Calculations on RuO4 (ruthenium(VIII) oxide) (C2/c, No. 15) (P = 3 GPa) with r2SCAN+D3(BJ) yield an a-axis lattice constant of 8.809 angstrom, a lattice constant b of 4.125 angstrom, a c-axis length of 7.957 angstrom, a crystal density of 4.245 g/cm³, a mean nearest-neighbour distance of 1.686 angstrom and a shortest O–X distance (X in the first shell) of 1.686 angstrom. Measurements on RuO4 (monoclinic, C2/c) at ambient pressure find a density of 3.29 g/cm³ (relative density).
Calculations on Mg2SiO4 (dimagnesium silicate) (P-3m1, No. 164) with DFT-r2SCAN yield an a-axis lattice constant of 5.925 angstrom, a c-axis length of 4.774 angstrom, a crystal density of 3.219 g/cm³, a mean nearest-neighbour distance of 1.767 angstrom, a shortest O–X distance (X in the first shell) of 1.616 angstrom and a maximum first-shell O–neighbour separation r_max of 1.656 angstrom. Experimentally, Mg2SiO4 (forsterite, Pnma) has a density of 3.214 g/cm³ (at STP).
Calculations on NaHg2GaS4 (I-42m, No. 121) ((001) biaxial strain, ε = +0.75%) with DFT-HSE06 yield an a-axis lattice constant of 6.128 angstrom, a c-axis length of 10.50 angstrom, a crystal density of 5.238 g/cm³, a mean nearest-neighbour distance of 2.412 angstrom, a shortest Na–X distance (X in the first shell) of 2.735 angstrom and a maximum first-shell Na–neighbour separation r_max of 2.735 angstrom.
Calculations on MgTiCl6 (R-3, No. 148) with DFT-HSE06 yield an a-axis lattice constant of 6.209 angstrom, a c-axis length of 16.65 angstrom, a crystal density of 2.554 g/cm³ and a mean nearest-neighbour distance of 2.363 angstrom.
With DFT-HSE06, we obtain for ordered K0.5Na0.5BiTi2O6 (Amm2, No. 38) an a-axis lattice constant of 7.571 angstrom, a lattice constant b of 7.566 angstrom, a c-axis length of 9.148 angstrom, a crystal density of 5.473 g/cm³ and a mean nearest-neighbour distance of 1.950 angstrom.
Calculations on Hf2CS MAX phase (P63/mmc) (-2% biaxial strain in the (0001) plane) with DFT-r2SCAN yield an a-axis lattice constant of 3.306 angstrom, a c-axis length of 12.15 angstrom, a crystal density of 11.58 g/cm³, a mean nearest-neighbour distance of 2.357 angstrom, a shortest C–X distance (X in the first shell) of 2.264 angstrom and a maximum first-shell C–neighbour separation r_max of 2.264 angstrom. Experimentally, unstrained Hf2CS (P63/mmc) has a = 3.369, c = 12.017 Å (powder XRD).
With DFT-r2SCAN, we obtain for In2Ge (Fm-3m, No. 225) an a-axis lattice constant of 6.828 angstrom, a crystal density of 6.306 g/cm³ and a mean nearest-neighbour distance of 2.957 angstrom.
With DFT-HSE06, we obtain for InAl3As3Sb (Amm2) an a-axis lattice constant of 4.170 angstrom, a lattice constant b of 8.351 angstrom, a c-axis length of 11.82 angstrom, a crystal density of 4.376 g/cm³ and a mean nearest-neighbour distance of 2.499 angstrom.